{"formula": "VNbCoO6", "sg": "#1", "xc": "SevenNet-l3i5 (machine-learned potential)", "isotropic shear modulus μ (Hill approximation) [GPa]": 34.17, "E_VRH [GPa]": 90.22, "Poisson's ratio from the Hill-averaged bulk and shear moduli": 0.320, "aggregate compressional wave velocity V_P [km s⁻¹]": 5.356, "transverse wave speed c_T in a polycrystalline solid [km s⁻¹]": 2.754, "elastic-constant Debye temperature T_D [K]": 398.5}
{"formula": "Rh3Ca2As", "sg": "#166", "xc": "PET-OMAD-S (machine-learned potential)", "isotropic shear modulus μ (Hill approximation) [GPa]": 49.46, "E_VRH [GPa]": 130.8, "elastic modulus C11 [GPa]": 203.4, "elastic modulus C12 [GPa]": 74.58, "elastic modulus C13 [GPa]": 83.32, "elastic modulus C33 [GPa]": 215.4}
{"formula": "alpha-cristobalite SiO2", "lab value": "shear modulus 39.1 GPa (α-cristobalite, 298 K, Voigt-Reuss-Hill average), Young's modulus 65.2 GPa (Hill average of Brillouin-scattering elastic constants), C11 59.4 GPa (single crystal, Brillouin scattering), C12 3.8 GPa (Brillouin scattering), C13 -4.4 GPa (single crystal, Brillouin scattering), C33 42.4 GPa (Brillouin scattering)", "xc": "DFT (PBEsol)", "isotropic shear modulus μ (Hill approximation) [GPa]": 39.77, "E_VRH [GPa]": 61.54, "elastic modulus C11 [GPa]": 52.45, "elastic modulus C12 [GPa]": 3.13, "elastic modulus C13 [GPa]": -6.96, "elastic modulus C33 [GPa]": 45.42}
{"formula": "LaGaSe2", "sg": "R-3m", "xc": "PET-OMat-S (machine-learned potential)", "isotropic shear modulus μ (Hill approximation) [GPa]": 20.88, "E_VRH [GPa]": 51.84, "elastic modulus C11 [GPa]": 62.42, "elastic modulus C12 [GPa]": 19.37, "elastic modulus C13 [GPa]": 21.60, "elastic modulus C33 [GPa]": 51.15}
{"formula": "TiMgBaSe4", "sg": "#125", "xc": "SevenNet-0 (machine-learned potential)", "isotropic shear modulus μ (Hill approximation) [GPa]": 8.95, "E_VRH [GPa]": 23.38, "elastic modulus C11 [GPa]": 31.74, "elastic modulus C12 [GPa]": 12.12, "elastic modulus C13 [GPa]": 11.14, "elastic modulus C33 [GPa]": 51.74}
{"formula": "PtTaSr", "sg": "#129", "xc": "SevenNet-l3i5 (machine-learned potential)", "remark": "doubtful: it relaxed to a cell whose proportions differ from the given one's by over 8%", "isotropic shear modulus μ (Hill approximation) [GPa]": 18.71, "E_VRH [GPa]": 51.90, "elastic modulus C11 [GPa]": 99.19, "elastic modulus C12 [GPa]": 54.51, "elastic modulus C13 [GPa]": 68.07, "elastic modulus C33 [GPa]": 116.6}
{"formula": "Al4In2AsSb5", "sg": "#156", "xc": "PET-OMat-S (machine-learned potential)", "isotropic shear modulus μ (Hill approximation) [GPa]": 23.70, "E_VRH [GPa]": 60.51, "elastic modulus C11 [GPa]": 79.26, "elastic modulus C12 [GPa]": 29.23, "elastic modulus C13 [GPa]": 24.61, "elastic modulus C33 [GPa]": 90.73}
{"formula": "ordered In0.5Al0.5P0.25Sb0.5As0.25", "sg": "#25", "xc": "MACE-MPA-0 (machine-learned potential)", "isotropic shear modulus μ (Hill approximation) [GPa]": 24.09, "E_VRH [GPa]": 63.10, "largest normal-mode wavenumber at the simulation cell's Brillouin-zone center [cm^-1]": 369.3, "excess enthalpy over a mechanical mixture of Pmm2 In2Al2PAs3 and Pmm2 In2Al2PSb3 [meV/atom]": 18.14, "Poisson's ratio from the Hill-averaged bulk and shear moduli": 0.310, "empirically estimated Vickers hardness [GPa]": 3.638}
{"formula": "FeB-type HfSi", "xc": "PET-OMAD-S (machine-learned potential)", "isotropic shear modulus μ (Hill approximation) [GPa]": 84.92, "E_VRH [GPa]": 212.8, "Poisson's ratio from the Hill-averaged bulk and shear moduli": 0.253, "aggregate compressional wave velocity V_P [km s⁻¹]": 5.007, "transverse wave speed c_T in a polycrystalline solid [km s⁻¹]": 2.878, "elastic-constant Debye temperature T_D [K]": 372.1}
{"formula": "Rh2MgYGe2", "sg": "#164", "xc": "PET-OMat-S (machine-learned potential)", "isotropic shear modulus μ (Hill approximation) [GPa]": 55.19, "E_VRH [GPa]": 141.5, "elastic modulus C11 [GPa]": 209.6, "elastic modulus C12 [GPa]": 86.03, "elastic modulus C13 [GPa]": 58.18, "elastic modulus C33 [GPa]": 163.8}
{"formula": "Pd3Ga2", "sg": "I4/mmm", "xc": "PET-OMat-S (machine-learned potential)", "isotropic shear modulus μ (Hill approximation) [GPa]": 21.71, "E_VRH [GPa]": 61.83, "elastic modulus C11 [GPa]": 142.6, "elastic modulus C12 [GPa]": 140.0, "elastic modulus C13 [GPa]": 116.2, "elastic modulus C33 [GPa]": 189.2}
{"formula": "KScC2O6", "sg": "R-3", "xc": "DFT (PBEsol)", "isotropic shear modulus μ (Hill approximation) [GPa]": 24.48, "E_VRH [GPa]": 62.80, "elastic modulus C11 [GPa]": 137.3, "elastic modulus C12 [GPa]": 34.34, "elastic modulus C13 [GPa]": 32.82}
{"formula": "TiSi4C5", "sg": "#82", "xc": "DFT (PBEsol)", "isotropic shear modulus μ (Hill approximation) [GPa]": 116.7, "E_VRH [GPa]": 295.0, "elastic modulus C11 [GPa]": 336.4, "elastic modulus C12 [GPa]": 130.9, "elastic modulus C13 [GPa]": 154.1}
{"formula": "Sc3BiSe4Cl4", "sg": "Cm", "xc": "rVV10", "isotropic shear modulus μ (Hill approximation) [GPa]": 14.05, "E_VRH [GPa]": 35.87, "largest normal-mode wavenumber at the simulation cell's Brillouin-zone center [cm^-1]": 296.8, "excess enthalpy over a mechanical mixture of P63mc BiSeCl and P63mc ScSeCl [meV/atom]": 5.624, "Poisson's ratio from the Hill-averaged bulk and shear moduli": 0.276, "hole effective mass (harmonic mean over directions) [m_0]": 2.241}
{"formula": "Hg4SSeTe2", "sg": "R3m", "xc": "PET-OMat-S (machine-learned potential)", "isotropic shear modulus μ (Hill approximation) [GPa]": 13.54, "E_VRH [GPa]": 36.15, "elastic modulus C11 [GPa]": 58.31, "elastic modulus C12 [GPa]": 26.16, "elastic modulus C13 [GPa]": 23.33, "elastic modulus C33 [GPa]": 65.47}
{"formula": "BiZn2Sr2SbF2", "sg": "#99", "xc": "HSE06 hybrid DFT", "remark": "doubtful: the cell is unstable against strain in DFT", "isotropic shear modulus μ (Hill approximation) [GPa]": 16.36, "E_VRH [GPa]": 43.94, "elastic modulus C11 [GPa]": 105.6, "elastic modulus C12 [GPa]": 17.51, "elastic modulus C13 [GPa]": 30.34, "elastic modulus C33 [GPa]": 59.99}
{"formula": "Ta2CaO6", "sg": "#12", "xc": "DFT (PBEsol)", "isotropic shear modulus μ (Hill approximation) [GPa]": 53.84, "E_VRH [GPa]": 137.8, "largest normal-mode wavenumber at the simulation cell's Brillouin-zone center [cm^-1]": 846.0, "Poisson's ratio from the Hill-averaged bulk and shear moduli": 0.280, "aggregate compressional wave velocity V_P [km s⁻¹]": 5.114, "transverse wave speed c_T in a polycrystalline solid [km s⁻¹]": 2.829}
{"formula": "CdHg3SSeTe2", "sg": "Cm", "xc": "Stillinger-Weber (force field)", "isotropic shear modulus μ (Hill approximation) [GPa]": 18.45, "E_VRH [GPa]": 49.13, "largest normal-mode wavenumber at the simulation cell's Brillouin-zone center [cm^-1]": 327.1, "excess enthalpy over a mechanical mixture of P-42m Cd4SSeTe2 and P-42m Hg4SSeTe2 [meV/atom]": -0.551, "Poisson's ratio from the Hill-averaged bulk and shear moduli": 0.332, "aggregate compressional wave velocity V_P [km s⁻¹]": 3.127}
{"formula": "SnCu2S3", "sg": "#36", "lab value": "SnCu2S3 (phase not stated): longitudinal speed of sound 4.95 km/s (298 K, ultrasonic)", "xc": "DFT (PBEsol)", "isotropic shear modulus μ (Hill approximation) [GPa]": 28.58, "E_VRH [GPa]": 76.39, "largest normal-mode wavenumber at the simulation cell's Brillouin-zone center [cm^-1]": 349.8, "Poisson's ratio from the Hill-averaged bulk and shear moduli": 0.336, "aggregate compressional wave velocity V_P [km s⁻¹]": 4.891, "transverse wave speed c_T in a polycrystalline solid [km s⁻¹]": 2.429}
{"formula": "K2NaBr3", "sg": "#139", "xc": "PET-MAD-S 1.6 (machine-learned potential)", "isotropic shear modulus μ (Hill approximation) [GPa]": 9.97, "E_VRH [GPa]": 24.96, "elastic modulus C11 [GPa]": 29.29, "elastic modulus C12 [GPa]": 15.32, "elastic modulus C13 [GPa]": 5.21, "elastic modulus C33 [GPa]": 41.21}
{"formula": "epsilon-HfH2", "sg": "#139", "xc": "PET-OMAD-S (machine-learned potential)", "isotropic shear modulus μ (Hill approximation) [GPa]": 30.74, "E_VRH [GPa]": 86.49, "elastic modulus C11 [GPa]": 216.2, "elastic modulus C12 [GPa]": 135.6, "elastic modulus C13 [GPa]": 133.5, "elastic modulus C33 [GPa]": 169.8}
{"formula": "B5N3P2", "sg": "#44", "xc": "PET-MAD-S 1.6 (machine-learned potential)", "isotropic shear modulus μ (Hill approximation) [GPa]": 224.0, "E_VRH [GPa]": 510.5, "Poisson's ratio from the Hill-averaged bulk and shear moduli": 0.140, "empirically estimated Vickers hardness [GPa]": 33.82, "aggregate compressional wave velocity V_P [km s⁻¹]": 12.77, "transverse wave speed c_T in a polycrystalline solid [km s⁻¹]": 8.264}
{"formula": "Co4Al3Ti", "sg": "#229", "xc": "PET-OMat-S (machine-learned potential)", "isotropic shear modulus μ (Hill approximation) [GPa]": 70.08, "E_VRH [GPa]": 185.1, "largest normal-mode wavenumber at the simulation cell's Brillouin-zone center [cm^-1]": 364.1, "excess enthalpy over a mechanical mixture of Pm-3m TiCo and Pm-3m AlCo [meV/atom]": -23.56, "Poisson's ratio from the Hill-averaged bulk and shear moduli": 0.320, "aggregate compressional wave velocity V_P [km s⁻¹]": 6.482}
{"formula": "ZnCa2SrBa", "sg": "#123", "xc": "PET-OMat-S (machine-learned potential)", "isotropic shear modulus μ (Hill approximation) [GPa]": 7.83, "E_VRH [GPa]": 20.27, "elastic modulus C11 [GPa]": 29.02, "elastic modulus C12 [GPa]": 10.01, "elastic modulus C13 [GPa]": 10.62, "elastic modulus C33 [GPa]": 26.85}
{"formula": "CaGa2SiP3N", "sg": "Cm", "xc": "SevenNet-0 (machine-learned potential)", "isotropic shear modulus μ (Hill approximation) [GPa]": 21.28, "E_VRH [GPa]": 57.18, "largest normal-mode wavenumber at the simulation cell's Brillouin-zone center [cm^-1]": 663.0, "Poisson's ratio from the Hill-averaged bulk and shear moduli": 0.344, "aggregate compressional wave velocity V_P [km s⁻¹]": 5.080, "transverse wave speed c_T in a polycrystalline solid [km s⁻¹]": 2.479}
{"formula": "ordered Ga0.8Al0.2Sb", "sg": "#119", "xc": "DFT (PBEsol)", "isotropic shear modulus μ (Hill approximation) [GPa]": 30.91, "E_VRH [GPa]": 77.42, "elastic modulus C11 [GPa]": 98.74, "elastic modulus C12 [GPa]": 19.86, "elastic modulus C13 [GPa]": 37.76}
{"formula": "ZrBa2S2Te2", "sg": "#139", "xc": "PET-OMat-S (machine-learned potential)", "isotropic shear modulus μ (Hill approximation) [GPa]": 21.00, "E_VRH [GPa]": 54.14, "elastic modulus C11 [GPa]": 96.38, "elastic modulus C12 [GPa]": 33.68, "elastic modulus C13 [GPa]": 17.12, "elastic modulus C33 [GPa]": 66.71}
{"formula": "Co4Sb3AsS4", "sg": "#1", "xc": "DFT (PBEsol)", "isotropic shear modulus μ (Hill approximation) [GPa]": 96.42, "E_VRH [GPa]": 235.5, "largest normal-mode wavenumber at the simulation cell's Brillouin-zone center [cm^-1]": 376.9, "excess enthalpy over a mechanical mixture of Pca21 CoAsS and Pca21 CoSbS [meV/atom]": 17.58, "Poisson's ratio from the Hill-averaged bulk and shear moduli": 0.221, "aggregate compressional wave velocity V_P [km s⁻¹]": 6.121}
{"formula": "InHgAsSe", "sg": "#160", "xc": "PET-OMAD-S (machine-learned potential)", "isotropic shear modulus μ (Hill approximation) [GPa]": 19.87, "E_VRH [GPa]": 52.80, "elastic modulus C11 [GPa]": 81.06, "elastic modulus C12 [GPa]": 35.50, "elastic modulus C13 [GPa]": 34.28, "elastic modulus C33 [GPa]": 93.57}
{"formula": "ZrAsP", "sg": "#129", "xc": "PET-OMat-S (machine-learned potential)", "isotropic shear modulus μ (Hill approximation) [GPa]": 53.59, "E_VRH [GPa]": 138.4, "elastic modulus C11 [GPa]": 176.7, "elastic modulus C12 [GPa]": 78.73, "elastic modulus C13 [GPa]": 61.04, "elastic modulus C33 [GPa]": 244.6}
{"formula": "Zr2Y4C5N", "sg": "#8", "xc": "PET-OMat-S (machine-learned potential)", "isotropic shear modulus μ (Hill approximation) [GPa]": 88.90, "E_VRH [GPa]": 223.4, "largest normal-mode wavenumber at the simulation cell's Brillouin-zone center [cm^-1]": 551.8, "excess enthalpy over a mechanical mixture of P-3m1 Y2ZrN3 and P-3m1 Y2ZrC3 [meV/atom]": 2.893, "Poisson's ratio from the Hill-averaged bulk and shear moduli": 0.257, "aggregate compressional wave velocity V_P [km s⁻¹]": 6.913}
{"formula": "MgSiAsP", "sg": "#24", "xc": "PET-OMAD-S (machine-learned potential)", "isotropic shear modulus μ (Hill approximation) [GPa]": 27.39, "E_VRH [GPa]": 72.21, "largest normal-mode wavenumber at the simulation cell's Brillouin-zone center [cm^-1]": 460.0, "excess enthalpy over a mechanical mixture of I-42d MgSiP2 and I-42d MgSiAs2 [meV/atom]": 3.049, "Poisson's ratio from the Hill-averaged bulk and shear moduli": 0.318, "aggregate compressional wave velocity V_P [km s⁻¹]": 5.857}